Calculations on orthorhombic Li2CdGeO4 [Pmn2_1] with DFT (PBEsol) yield a cell volume per atom of 11.6 Å³/atom. Experiment gives it a volume of 11.65 Å³/atom (diffraction). Calculations on a freestanding sheet of monoclinic Sb4SeTe5 [C2/m] (1L) with r2SCAN+D3(BJ) yield a conduction band minimum below the vacuum level of 4.25 eV. Calculations on a neutral Zr vacancy in Zr3TiC4 [Pm-3m] (32-atom cell, from the pure elements) with r2SCAN meta-GGA yield a formation enthalpy of 9.46 eV. With PW91, we obtain for monoclinic Cd4Mg2Zn2Se3Te5 [Pm] (remark: doubtful: it includes the strain energy of another functional's geometry) an energy of mixing ΔE_mix (reference states: Cd4Zn4Se3Te5 and Cd4Mg4Se3Te5, both in space group Pm) of 14.49 meV atom⁻¹. Calculations on the (110) surface of zinc-blende SiGe [F-43m] (3.9 Å film, hydrogen-capped) with PW91 yield a conduction band minimum below the vacuum level of 2.93 eV. With optB86b-vdW, we obtain for NiSe [P4/nmm] an average DOS within approximately ±0.2 eV of the Fermi level of 1.051 states/eV per atom and a Fermi velocity averaged over the Fermi surface of 3.180 10⁵ m/s. With DFT (PBE), we obtain for a thin film exposing the (001) face of SiO2 (approx. thickness 8 Å, Ge instead of the outermost Si) a conduction band minimum below the vacuum level of 5.16 eV. Calculations on trigonal Na2PtC2 (sodium platinum carbide) [P-3m1] with DFT (PBEsol) yield a calculated largest spacing between adjacent energy levels near the Fermi level of 0.268 eV and a calculated E_gap (HOMO-LUMO) of 0.268 eV. Calculations on FeCoNi [P3m1] with EAM (force field) yield a C44 of 48.62 GPa, a ν_VRH of 0.341, a polycrystalline longitudinal sound velocity of 5.167 km/s, a polycrystalline transverse sound velocity of 2.537 km/s and an elastic-constant Debye temperature TD of 379.5 K. When FeCoNi (Fm-3m) is measured, the Poisson's ratio is 0.35 (polycrystal). Calculations on the (11-20) hexagonal La2O2S surface [P-3m1] (film 6.0 angstroms in thickness) with WC yield a conduction band minimum below the vacuum level of 1.37 eV. Calculations on the O_i^{0} defect in hexagonal TaSnS2 (tantalum tin sulfide) [P6_3/mmc] (32-atom cell, chemical potentials of the pure elements) with SevenNet-l3i5 (machine-learned potential) yield a formation enthalpy of -2.02 eV. Calculations on the Ta_Nb defect in rhombohedral BaNb3O6 (barium niobium oxide) [R3m] (sublattice concentration 1/9) with DFT (PBEsol) yield an a-axis lattice constant of 12.15 angstrom, a lattice parameter c of 2.854 angstrom, an average nearest-neighbor distance at the 6-coordinate dopant site of 2.080 angstrom and a relative variation of the volume per atom of 0.056 %.